Computed values

SrMg6La5, thin (001)-oriented layer, about 8 Å thick ({110} on the underlying cubic axes), with Lu for the outermost La | optB88-vdW (remark: doubtful) | density of states N(E) averaged over approximately E_F ± 0.2 eV: 1.120 states/eV per atom
rhombohedral Y4AuCu2Zn (R-3m, rhombohedral), (10-10) facet, 5.7 Å film | HSE06 (remark: doubtful: it includes the strain energy of another functional's geometry) | E_surf: 1.2 J m-2
NbCu2Zn3 (P4/mmm), Li substituting for Zn (14-fold site), 1 in 12 | HSE06 (remark: doubtful) | ΔE_sub: 0.0 eV
trigonal MnNi3Zn2 (P-3m1, trigonal), (10-10) facet, 3.5 Å film | r2SCAN | E_surf: 2.0 J m-2
Nb5W3 (P4/mmm), neutral W vacancy (site 1 of 2), 32-atom cell, Nb-rich | r2SCAN+SOC (remark: doubtful: it includes the strain energy of another functional's geometry) | defect formation enthalpy ΔH_f: 2.7 eV
ilmenite-type magnesium metagermanate | DD-RSH-CAM | calculated largest energy gap near the Fermi level: 7.961 eV | calculated E_LUMO − E_HOMO: 7.961 eV; vs observed: MgGeO3 (Pbca): optical gap = 5.68 eV (polycrystal, 295 K, diffuse reflectance)
Fe7Ni3, thin (100)-oriented layer, about 13 Å thick ({110} on the underlying cubic axes) | r2SCAN | net magnetization: 2.2 μ_B/atom
cubic LiAc2FeO6 (Fm-3m, cubic), neutral Fe antisite on the Li site (Fe_Li), 40-atom cell | r2SCAN (remark: not the ground state) | total spin moment per cell: 17 μ_B | highest spin magnetic moment among all atomic sites: 3.040 μ_B
monoclinic MoTlOI4 (C2, monoclinic), freestanding sheet, 3 layers | HSE06 (remark: not the ground state) | highest spin magnetic moment among all atomic sites: 0.506 μ_B
tetragonal TaAu4 (I4/mmm, tetragonal) | HSEsol | volume per atom: 17 Å³/atom
rhombohedral SnSi3C (R3m, rhombohedral), (11-20) facet, 7.4 Å film | HSE06 (remark: doubtful: it includes the strain energy of another functional's geometry) | E_surf: 0.8 J m-2
tetragonal Sc5In3N8 (P4mm, tetragonal) | LDA | formation energy per atom: -1.5 eV per atom
monoclinic TaV2N (C2/m, monoclinic), (010) facet, 8.7 Å film | r2SCAN | work function: 4.4 eV
orthorhombic Ba2SrGe6 (Immm, orthorhombic) | GAM | density of states N(E) averaged over approximately E_F ± 0.2 eV: 0.306 states/eV per atom
tetragonal Hf5In (P4/mmm, tetragonal), (110) facet, 6.6 Å film | PBEsol | E_surf: 1.7 J m-2
monoclinic Sc2AlIn3Te8 (C2/m, monoclinic) | PET-MAD-S 1.6 (machine-learned potential) | shear modulus (VRH average): 15.20 GPa | Young's modulus (Voigt–Reuss–Hill average): 40.70 GPa | max. Γ phonon freq. (computed cell): 237.7 cm^-1 | E_mix (ref. ScIn2Te4 and ScAl2Te4, both Imma): -3.128 meV atom⁻¹ | ν_H: 0.339 | polycrystalline P-wave velocity: 3.409 km s⁻¹
orthorhombic Nb13W3 (Amm2, orthorhombic), neutral W monovacancy (V_W) (next to 7 Nb and 1 W), 32-atom cell | r2SCAN | density of states N(E) averaged over approximately E_F ± 0.4 eV: 1.109 states/eV per atom
rhombohedral Pb4SnSeTe4 (R-3m, rhombohedral), (11-20) facet, 9.0 Å film | optB88-vdW (remark: doubtful: it includes the strain energy of another functional's geometry) | E_surf: 0.4 J m-2
monoclinic Li2CaBr4 (C2/m, monoclinic), (110) facet, 4.0 Å film | r2SCAN+D3(BJ) | ionization energy: 7.3 eV
tetragonal HfAuIn (I4/mmm, tetragonal) | HSE12 | calculated band gap E_g: 0.0 eV
hexagonal Pt2Te (P6_3/mmc, hexagonal), Te-site I (I_Te), 1 in 8 | MACE-MPA-0 (machine-learned potential) | ΔE_sub: 1.1 eV
orthorhombic CaIrIn2 (Cmcm, orthorhombic), (010) facet, 10.4 Å film | r2SCAN | E_surf: 0.8 J m-2
Cu3Sn, thin (111)-oriented layer, about 9 Å thick, with Al for the outermost Sn | r2SCAN (remark: doubtful) | density of states N(E) averaged over approximately E_F ± 0.2 eV: 0.439 states/eV per atom
trigonal GaAlAs2 (P3m1, trigonal), Al-site Si (Si_Al) (site 3 of 3), 1 in 9 | r2SCAN | ΔE_sub: 2.2 eV
hexagonal RhZn2Al6 (P-62m, hexagonal), (10-10) facet, 12.3 Å film | LDA | calculated band gap E_g: 0.0 eV
monoclinic Mg3Au2In2Ge2 (Cm, monoclinic) | PBEsol | crystallographic density D_x: 7.476 g cm⁻³ | ⟨d_NN⟩: 2.674 angstrom | a: 11.65 angstrom | b lattice parameter: 4.123 angstrom | unit cell dimension c: 8.739 angstrom | conventional-cell β: 117.1 °
Pd6SiSb2 (P-62m), (10-10) surface, 6.0 Å film | LDA | work function: 4.9 eV
Zr2AuAl2 (P4/mbm), (100) surface, 13.1 Å film | WC | calculated band gap E_g: 0.0 eV
orthorhombic CaLa13Zr2 (Amm2, orthorhombic), middle pair | PBEsol | density of states N(E) averaged over approximately E_F ± 0.4 eV: 1.485 states/eV per atom
tetragonal Sr2InRh3Sn4 (P-4m2, tetragonal), neutral Sn monovacancy (V_Sn) (site 2 of 3), 30-atom cell, from the pure elements | r2SCAN | defect formation enthalpy ΔH_f: 2.4 eV
rhombohedral CdGaAsS (R3m, rhombohedral), (11-20) facet, 16.2 Å film | MS-B86bl | electron affinity χ: 3.9 eV
rhombohedral Sc2SbSe (R-3m, rhombohedral) | PBEsol | elastic tensor component C13: 61.53 GPa | elastic tensor component C33: 123.3 GPa | elastic tensor component C44: 66.83 GPa | ν_H: 0.257 | polycrystalline P-wave velocity: 5.063 km s⁻¹ | isotropic aggregate V_S: 2.897 km s⁻¹